First-principles data

[DFT (PBE)] Ti5CoSb2 (space group I4/mcm, no. 140): magnetic moment = 0.00 Bohr magnetons per atom
[DFT-LDA] SrNiO2 (space group Cmcm, no. 63), spins ferromagnetic: magnetic moment = 0.09 Bohr magnetons per atom
[DFT (r2SCAN)] MnHfSi (space group Cmcm, no. 63): magnetic moment = 0.71 Bohr magnetons per atom
[DFT (r2SCAN)] Mn3Co3Sn2 (space group Amm2), -3% biaxial strain in the (001) plane, other dimensions held: magnetic moment = 1.95 Bohr magnetons per atom
[DFT (PBEsol)] CdFeC2O6 (space group R-3): magnetic moment = 0.40 Bohr magnetons per atom
[DFT (PBEsol)] CoPtCu (space group P3m1, no. 156), -0.8% biaxial strain in the (0001) plane: magnetic moment = 0.63 Bohr magnetons per atom
[DFT (PBEsol)] VNbO4 (space group Pmma, no. 51), spins alternating (010) planes: magnetic moment = 0.00 Bohr magnetons per atom
[DFT-LDA] CoAu2Cu (space group C2/m, no. 12), -1% biaxial strain in the (100) plane: magnetic moment = 0.40 Bohr magnetons per atom
[rev-vdW-DF2] H2NiO2 (space group P-3m1, no. 164), at 1 GPa: magnetic moment = 0.40 Bohr magnetons per atom
[DFT (PBE)] Li2MgMn3O8 (space group R-3m, no. 166), -1.6% biaxial strain in the (0001) plane: magnetic moment = 0.64 Bohr magnetons per atom; vs measured: Li2MgMn3O8 (P4332): net moment 0.643 μB/atom (roughly, at 1.8 K, by magnetisation measurements, on a polycrystal)
[DFT (PBE)] CoAuIn2 (space group Cmmm, no. 65), +3% biaxial strain in the (100) plane: magnetic moment = 0.30 Bohr magnetons per atom
[DFT (r2SCAN)] MnFe2Co (space group P-6m2): magnetic moment = 2.79 Bohr magnetons per atom
[DFT (r2SCAN)] CrFe4B2Si (space group I4/mcm, no. 140), at 5 GPa: magnetic moment = 1.07 Bohr magnetons per atom
[WC] Fe (space group Im-3m, no. 229), started as bcc: magnetic moment = 1.99 Bohr magnetons per atom; vs measured: saturation moment per atom 2.22 μB (ground state)
[DFT (PBEsol)] Mn2AuPdNi4 (space group Pmmm): magnetic moment = 1.20 Bohr magnetons per atom
[DFT (r2SCAN)] CdVGeO5 (space group C2/c, no. 15): magnetic moment = 0.12 Bohr magnetons per atom
[r2SCAN+rVV10] MoVS3Se (space group P3m1, no. 156): magnetic moment = 0.15 Bohr magnetons per atom
[DFT (PBE)] MoO2 (space group Fm-3m, no. 225), on the lattice of RhO2: magnetic moment = 0.67 Bohr magnetons per atom
[r2SCAN+rVV10] CuTaCo2 (space group P4/mmm, no. 123), on the lattice of TiTaCo2: magnetic moment = 0.68 Bohr magnetons per atom
[DFT-LDA] fcc Ni: magnetic moment = 0.59 Bohr magnetons per atom; vs measured: saturation moment per atom 0.606 μB (at absolute zero)
[DFT (r2SCAN)] Bi2Mn2Ga2O9 (space group Pbam, no. 55): magnetic moment = 0.00 Bohr magnetons per atom
[PBE+U] Eu2Ag2Pb (space group P42/mnm, no. 136): magnetic moment = 2.90 Bohr magnetons per atom
[PBE+U] RbCuVF5 (space group Imma): magnetic moment = 0.25 Bohr magnetons per atom
[DFT (PBE)] VSSe, nanosheet, +0.5% biaxial strain in its plane: magnetic moment = 0.19 Bohr magnetons per atom